Simulation summary

Q: What does LDA give for lead bismuth zirconium oxide (PbBi2ZrO6) (R3) (remark: doubtful)?
A: The electron effective mass is 0.82 mₑ.

In experiments on LiC (Immm), the volume is 11.99 Å³/atom (diffraction).
Task: estimate the PBE result for lithium carbide (LiC) (P-6m2).
Answer: atomic volume 8.3 A^3/atom

In the lab, unstrained TiCl4 (P21/c) shows a volume of 29.62 Å³/atom (150 K, diffraction).
Q: What does rev-vdW-DF2 give for TiCl4 (P2/c) (-2.4% biaxial strain in the (001) plane)?
A: The atomic volume is 24.1 A^3/atom.

When CdCr2S4 (normal cubic spinel, Fd-3m) is measured, the ordered moment is 3 μB (single crystal, for Cr, 2 K, SQUID magnetometry).
Task: estimate the r²SCAN result for spinel CdCr2S4 (Fd-3m) (spins alternating (001) planes).
Answer: maximum site-projected spin moment 2.732 μB and energy relative to the FM-initialized state 48.23 meV per Cr atom

Task: estimate the PBEsol result for lutetium barium copper oxide (LuBa2Cu3O6) (P4/mmm) (-0.8% (001) biaxial strain).
Answer: strain energy 1.643 meV per atom and average in-plane stress (σxx + σyy)/2 (tensile > 0) -2.482 GPa

Q: What does LDA give for an atomically thin sheet of tin oxide (SnO2)?
A: The calculated band-gap energy is 2.76 eV.

Q: What does LDA give for In3PAsSb (Imm2)?
A: The volumetric mass density is 5.586 g/cc, the nearest-neighbor distance averaged over all atoms is 2.612 Å, the unit cell dimension a is 4.317 Å, the unit-cell parameter b is 4.317 Å, the cell parameter along the c axis is 18.25 Å and the mean bond length between the In site and its 4 nearest neighbours is 2.643 Å.

Experimentally, unstrained Lu (P63/mmc) has a volume of 29.50 Å³/atom (diffraction).
Task: estimate the PET-OMAD-S (machine-learned potential) result for Lu (P63/mmc) ([0001] axis strained uniaxially by -2.25%).
Answer: atomic volume 26.7 A^3/atom

Q: What does rVV10 give for PtNi3GeSi3 (Pm) (+1.6% (001) biaxial strain)?
A: The atomic volume is 14.0 A^3/atom.

Q: What does PBE give for aluminum vanadium carbide (AlVC2) (P3m1)?
A: The unit cell dimension a is 3.379 Å, the cell parameter along the c axis is 9.224 Å, the volumetric mass density is 3.711 g/cc, the nearest-neighbor distance averaged over all atoms is 1.939 Å, the shortest bond length from Al to its first coordination sphere is 1.959 Å and the largest Al–ligand distance in the first coordination shell is 2.151 Å.

Task: estimate the r²SCAN+D3(BJ) result for Nb2Mo2S5Se3 (P3m1) (+1.6% (0001) biaxial strain).
Answer: strain energy 7.073 meV per atom and average in-plane stress (σxx + σyy)/2 (tensile > 0) 3.707 GPa

Task: estimate the SevenNet-l3i5+D3(BJ) (machine-learned potential) result for cadmium zinc selenide (CdZnSe2) (P3m1).
Answer: atomic volume 25.7 A^3/atom

Q: What does PBE give for gold tin antimonide (Au4SnSb) (R3) (pressure: 6 GPa)?
A: The atomic volume is 20.0 A^3/atom.

Task: estimate the r²SCAN result for Ge2Bi2STe4 (Cm).
Answer: electron effective mass 0.16 mₑ

Task: estimate the LAK result for an atomically thin sheet of scandium lead sulfide (Sc2Pb2S5).
Answer: valence band maximum below the vacuum level 6.77 eV

Q: What does r²SCAN give for gallium aluminum nitride (Ga3AlN4) (Cm)?
A: The unit cell dimension a is 11.65 Å, the unit-cell parameter b is 3.164 Å, the cell parameter along the c axis is 5.477 Å, the volumetric mass density is 5.449 g/cc, the nearest-neighbor distance averaged over all atoms is 1.918 Å and the lattice parameter β (conventional cell) is 118.0 deg.

Q: What does PW91 give for chromium iron boride (CrFeB8) (C2/m) (remark: doubtful: it includes the strain energy of another functional's geometry)?
A: The formation energy is -0.23 eV/atom.

In the lab, WSe2 (P63/mmc) shows a volume of 20.26 Å³/atom (diffraction).
Task: estimate the GFN1-xTB (tight binding) result for 2H-WSe2.
Answer: atomic volume 18.9 A^3/atom

Q: What does HSE06@PBE give for an atomically thin sheet of Sn3Se5S (remark: doubtful)?
A: The electron affinity is 4.95 eV.

Task: estimate the PBE result for CdZnSeTe (R3m) (+0.8% (0001) biaxial strain).
Answer: strain energy 0.906 meV per atom and average in-plane stress (σxx + σyy)/2 (tensile > 0) 0.682 GPa

Q: What does PBE give for Lu4InNbO10 (Cc)?
A: The formation energy is -2.94 eV/atom.

When TaC (Fm-3m) is measured, the density is 14.48 g/cm³ (fcc) and a = 4.455 Å (rock-salt (B1), most probable value of several determinations).
Task: estimate the r²SCAN result for rock-salt TaC (Fm-3m).
Answer: volumetric mass density 14.37 g/cc, nearest-neighbor distance averaged over all atoms 2.234 Å, unit cell dimension a 4.468 Å and mean bond length between the Ta site and its 6 nearest neighbours 2.234 Å

Task: estimate the PBE result for magnesium zinc oxide (MgZn4O5) (R3m) (-0.75% (0001) biaxial strain).
Answer: atomic volume 12.2 A^3/atom

Q: What does PBE give for zinc indium tin oxide (ZnIn2SnO6) (P-6m2)?
A: The formation energy is -1.40 eV/atom.

Q: What does PBE give for a sheet of Ga2SeS (+2% uniaxial strain along a shortest lattice vector, other dimensions held)?
A: The nearest-neighbor distance averaged over all atoms is 2.439 Å, the out-of-plane distance between the outermost atoms is 4.715 Å, the shortest bond length from Se to its first coordination sphere is 2.480 Å and the largest Se–ligand distance in the first coordination shell is 2.490 Å.

Q: What does PBE0 give for CdSiNSb (P3m1) (pressure: 1.5 GPa)?
A: The calculated band-gap energy is 0.87 eV.

Q: What does PBE give for potassium lithium tantalum oxide (KLiTa2O6) (Pmm2) ([010] axis strained uniaxially by -0.8%)?
A: The atomic volume is 12.9 A^3/atom.

Q: What does MS2 give for scandium indium gallium nitride (ScInGaN3) (P3m1)?
A: The calculated band-gap energy is 0.86 eV.

When Au (Fm-3m) is measured, the volume is 16.88 Å³/atom (293 K, diffraction).
Task: estimate the LDA result for Au (C2/m) (remark: doubtful).
Answer: atomic volume 16.6 A^3/atom

Task: estimate the PBE+D3(BJ)+SOC result for RbSnBr3 (Pm-3m) (+1% biaxial strain in the (111) plane).
Answer: calculated band-gap energy 0.27 eV

Q: What does GFN1-xTB (tight binding) give for B5NP4 (Cm) ([010] axis strained uniaxially by -3%)?
A: The electron effective mass is 0.62 mₑ.

When VO2 (P21/c) at ambient pressure is measured, the volume is 9.79 Å³/atom (diffraction).
Q: What does PET-OMat-S (machine-learned potential) give for VO2 (I41/amd) (at 3 GPa)?
A: The atomic volume is 11.2 A^3/atom.